Calculated properties

formula & space group & case & functional & remark & result & experimental value \\
\hline
ScHf & P$\bar{6}$m2 & (11$\bar{2}$0) surface plane & DFT-r2SCAN & - & surface energy per unit area 1.63 J/m² & - \\
Ba$_3$La$_4$O$_9$ & R3 & (02$\bar{2}$1) surface plane & band alignment (HSE06, as a correction to r²SCAN) & a learned potential puts a cut that couldn't be used 0.19 J/m² lower & HSE06 conduction band offset relative to cubic SiC 4.74 eV; HSE06 valence band offset (hole barrier) from cubic SiC -2.56 eV; minimum band offset relative to cubic SiC at the most stable surface (HSE06) -2.56 eV & - \\
SbO(PO$_4$) & C2/c & - & r²SCAN+rVV10 & - & compression modulus 101 GPa & - \\
PtSbS & P2$_1$3 & - & r²SCAN+rVV10 & - & mean atomic volume 20.0 Å³/atom & - \\
β-NiZn & Pm-3m & no spin & DFT-r2SCAN & - & ρ 8.91 g/cm^3; cohesive energy 3.28 eV atom⁻¹; DOS at the Fermi level 0.645 per eV per atom & - \\
TiCo$_4$Ga$_3$ & I4/mmm & - & DFT-r2SCAN & - & magnetization M 0.00 μ_B/atom & - \\
MnRhBi3 & Cmmm & - & r²SCAN+rVV10 & - & enthalpy of formation -0.16 eV atom⁻¹ & - \\
CaAgBi2 & P4/nmm & (001) surface & RPBE & - & hydrogen adsorption energy calculated with the RPBE functional 0.44 eV & - \\
Ti2Ta3Mo4 & I4/mmm & - & DFT-r2SCAN & - & elastic shear modulus 28 GPa; Young's modulus (Y) 81 GPa & - \\
thortveitite-type In$_2$Si$_2$O$_7$ & - & - & DFT-HSE06 & - & theoretical energy band gap 4.76 eV & - \\
Sr$_2$V$_3$O$_9$ & Cc & - & r²SCAN+U & - & elastic shear modulus 40 GPa; Young's modulus (Y) 104 GPa & - \\
monoclinic La$_2$Ti$_2$O$_7$ & - & - & DFT-HSE06 & - & theoretical E$_g$ (direct) 4.50 eV; theoretical band gap including spin-orbit coupling 4.48 eV & band gap 3.8 eV (monoclinic perovskite), optical gap 4.0 eV \\
Ca$_8$Mn$_{15}$SnSb$_{16}$ & Cm & - & r²SCAN+rVV10 & - & enthalpy of formation -0.58 eV atom⁻¹ & - \\
MgCrTi(PO$_4$)$_3$ & R3c & - & r²SCAN+U+rVV10 & - & compression modulus 145 GPa & - \\
ordered InSe$_{0.5}$S$_{0.5}$ & P3m1 & - & rev-vdW-DF2 & - & barrier height for layer gliding 2.10 meV/Å^2; energy barrier for interlayer sliding at the more resistant gap if two exist 2.10 meV/Å^2 & - \\
Magnéli phase V$_4$O$_7$ & - & - & r²SCAN+U+rVV10 & - & ρ 4.73 g/cm^3; energy above the lowest-energy combination of other phases -1 meV atom⁻¹ & - \\
Nb$_2$C & Pnma & (011) surface plane & r²SCAN+rVV10 & - & work function Φ 3.90 eV & - \\
hexagonal Al$_4$SiC$_4$ & - & - & DFT-HSE06 & - & theoretical E$_g$ (direct) 2.66 eV & smallest direct gap 3.2 eV (hexagonal wurtzite-type Al4SiC4, phase modulated spectroscopic ellipsometry) \\
FeCoSn$_4$ & I422 & - & DFT-r2SCAN & - & compression modulus 83 GPa & - \\
B3 AlSb & - & (110) surface plane & DFT-r2SCAN & on (110), C next to Al, H to Al and Sb & dissociative adsorption barrier of gas-phase CH$_4$ (r2SCAN) 1.457 eV; r²SCAN co-adsorption energy of adjacent CH$_4$ fragments 0.56 eV & - \\
D023 MnPd3 & I4/mmm & neutral Mn vacancy, Mn-rich & DFT-r2SCAN & - & E$_f$ 2.72 eV & - \\
BaCu$_2$O$_2$ & I4$_1$/amd & - & DFT-r2SCAN & - & proportion of the equilibrium crystal habit covered by {001} faces 1.8 % & - \\
C15 ZrMo$_2$ & Fd$\bar{3}$m & (110) surface plane & DFT-r2SCAN & - & surface energy per unit area 2.80 J/m² & - \\
TlLaTiO$_4$ & P4/nmm & - & r²SCAN+rVV10 & - & magnetization M 0.00 μ_B/atom & - \\
In$_3$Se$_4$ & R$\bar{3}$m & compare: mixture & BEEF-vdW against the same mixture relaxed again & - & E(compound) − E(competing-phase mixture) in BEEF-vdW 35 meV atom⁻¹ & - \\
Cs$_2$GeTe$_4$ & Pnma & - & DFT-r2SCAN & - & compression modulus 13 GPa & - \\
Mg2SnO4 & Pbam & - & first-order quasi-harmonic phonons in HSE06 (with r²SCAN's k-mesh correction) & - & quasi-harmonic atomic volume at 300 K (HSE06) 11.19 Å³/atom; degree of cancellation of the positive part of the thermal expansion by negative-γ phonon modes at 300 K with the HSE06 hybrid functional 0.00 % & - \\
Ag$_2$CdSnTe$_2$Se$_2$ & Fmm2 & - & DFT-HSE06 & - & theoretical E$_g$ (direct) 0.41 eV & - \\
Co$_2$TiIn & Fm$\bar{3}$m & - & DFT-r2SCAN & - & enthalpy of formation -0.27 eV atom⁻¹ & - \\
LuSc$_2$ & Cmcm & - & r²SCAN+rVV10 & - & magnetization M 0.65 μ_B/atom & - \\
La$_3$HgN & Pm$\bar{3}$m & (110) surface plane & DFT-r2SCAN & perhaps lowered by a distortion & surface energy per unit area 0.82 J/m² & - \\
Ba$_2$SmNbO$_6$ & Fm$\bar{3}$m & - & DFT-r2SCAN & - & ρ 6.49 g/cm^3; energy above the lowest-energy combination of other phases 9 meV atom⁻¹ & density 6.666 g/cm³ \\